DFT results

Si2I2Br3 [P-1] by HSE -> calculated VBM–CBM gap 3.2 eV
Ta5WC4 [R3m] by GGA-PBE -> calculated VBM–CBM gap 0.0 eV
Cs5AuSeI2 [P4/nmm] by r²SCAN+rVV10 -> calculated VBM–CBM gap 1.8 eV
RbKC2 [Pnma] by HSE -> calculated VBM–CBM gap 5.0 eV
Tl2PbZrS4 [C2/c] by HSE -> calculated VBM–CBM gap 1.4 eV
SrPbCu2O4 [I4mm] by HSE -> calculated VBM–CBM gap 0.8 eV
Ca3YSb3 [Cc] by r²SCAN+rVV10 -> calculated VBM–CBM gap 0.8 eV
CaIn2S4 [R-3m] by HSE -> calculated VBM–CBM gap 1.6 eV; vs expt.: CaIn2S4 (Fd-3m): optical gap 2.03 eV (powder, direct, hydrothermal microspheres, UV-Vis DRS Tauc plot)
Ga4AlAs5 [I-4] by DD-r²SCANH with spin-orbit coupling -> calculated VBM–CBM gap 1.6 eV; vs expt.: Al0.2Ga0.8As (alloy, F-43m): band gap 1.76 eV (film, low temperature, -400 mV bias, photocurrent onset)
AgIn2AsTe2 [I-4m2] by HSE -> calculated VBM–CBM gap 0.5 eV
Tl2AuNbO4 [C2/m] by HSE -> calculated VBM–CBM gap 3.0 eV
PdBrCl [R-3] by G0W0 with spin-orbit coupling -> calculated VBM–CBM gap 1.9 eV
TiSbI3Br4 [P63mc] by r²SCAN+D4 -> calculated VBM–CBM gap 1.7 eV
CsTlCa2F6 [Fm-3m] by HSE -> calculated VBM–CBM gap 6.8 eV
MgSnO3 [P-31c] by r²SCAN -> calculated VBM–CBM gap 3.5 eV; vs expt.: MgSnO3 (phase not stated): optical gap 3.38 eV (film, direct allowed, spray-deposited from 1:1 Mg:Sn solution, annealed at 500 C, Tauc plot)
GdTl8Ge [Cmcm] by r²SCAN -> calculated VBM–CBM gap 0.0 eV
Cu2MgZrO4 [P-3m1] by r²SCANh -> calculated VBM–CBM gap 0.3 eV
Na3Tc2PdAs3 [P2_1/m] by r²SCAN -> calculated VBM–CBM gap 0.0 eV
CePt5Sb [R-3] by GGA-PBE -> calculated VBM–CBM gap 0.0 eV
LiScZr2Se6 [P-31m], start: r²SCAN by GW (G0W0 from r²SCAN) -> calculated VBM–CBM gap 1.6 eV
LaBi2O4Cl [P4/mmm] by r²SCAN+rVV10 -> calculated VBM–CBM gap 1.6 eV; vs expt.: LaBi2O4Cl (P21/c): band gap 2.79 eV (powder, optical absorption edge)
monoclinic K2SnCl6 by HSE -> calculated VBM–CBM gap 4.1 eV
stannite-type Cu2ZnGeS4 by HSE -> calculated VBM–CBM gap 1.7 eV; vs expt.: band gap 2.25 eV (stannite, 300 K, direct)
cubic antiperovskite Ca3SiO by HSE -> calculated VBM–CBM gap 0.4 eV; vs expt.: Ca3SiO (Pnma): band gap 0.87 eV (powder, diffuse reflectance)
LuSBr [Pmmn] by HSE06 with spin-orbit coupling -> calculated VBM–CBM gap 3.7 eV
CsBiCl6 [R-3] by HSE -> calculated VBM–CBM gap 2.0 eV
CsVP2O7 [P2_1/c] by r²SCAN+U -> calculated VBM–CBM gap 1.5 eV
CaTa2O6 [R32] by r²SCAN -> calculated VBM–CBM gap 3.1 eV; vs expt.: CaTa2O6 (phase not stated): band gap 4.0 eV
RbYMg2S4 [R-3m] by r²SCAN+rVV10 -> calculated VBM–CBM gap 3.0 eV
Ta3N2 [P6_3/mcm] by r²SCAN -> calculated VBM–CBM gap 0.0 eV
Rb2AgBiCl6 [I4/m] by HSE -> calculated VBM–CBM gap 3.2 eV
CaLu2O4 [R-3m] by r²SCAN -> calculated VBM–CBM gap 4.6 eV